First-principles data

## Li7Cu3AlGe4 [P-43m, #215]
r2SCAN+rVV10 results
ΔR between polarizations at 633 nm: 0 points
red-green coordinate a* minus yellow-blue coordinate b*: 37

## Lu2ZrO5 [Cmc21, #36], start: r²SCAN
G0W0 from r2SCAN results
smallest direct quasiparticle gap from G0W0 on top of r2SCAN: 6.54 eV
minimum direct gap minus fundamental gap from G0W0 on top of r2SCAN: 0.00 eV

## CuBe2InSe4 [I-42m, #121]
HSE06 results
calculated band gap: 2.23 eV

## ZrTi [Pmma]
r2SCAN results
E_form: 0.05 eV atom⁻¹

## sodium tetrachlorobismuthate [P21212, #18]
an optimally tuned hybrid (PBE-based) results
short-range HFX fraction αSR (tuned): 38.8 %
spread of the Wannier function used for tuning: 1.34 Å²

## alpha-gallium germanium telluride
r2SCAN+rVV10 results
shear modulus G: 23 GPa
modulus of elasticity in tension: 56 GPa

## LaSnF [P4/nmm, #129], (111)-oriented surface
r2SCAN results
surface energy σ: 0.50 J/m2

## PbYBiZrO6 [P2/c, #13]
HSE06 with spin-orbit coupling results
HSE06 VBM valley splitting: 0.000 meV
HSE06 Rashba fraction of the CBM spin texture: 0.00 %
proportion of Rashba-type spin texture at the VB edge calculated with HSE06: 0.00 %

## Al2CO [I-42d], (102) surface
r2SCAN results
surface energy σ: 2.18 J/m2

## Lu3HfV3OsB16 [Pm, #6]
HSE06 results
E_form: -0.80 eV atom⁻¹

## germanium selenide [R-3m, #166]
r2SCAN+rVV10 results
bulk modulus K: 24 GPa
lab value: GeSe (Pnma): bulk modulus = 37.9 GPa

## YRh2Si2 [I4/mmm]
r2SCAN results
average volume per atom: 16.2 Å^3/atom